Calculated properties

With GGA-PBEsol, we obtain for powellite (CaMoO4) an atomic volume of 12.8 Å³/atom. Measurements on it find a volume of 12.98 Å³/atom (diffraction).

Calculations on HfPt2S2Se4 in P3m1, #156 with sX-LDA yield a computed direct gap Eg,dir of 1.136 eV.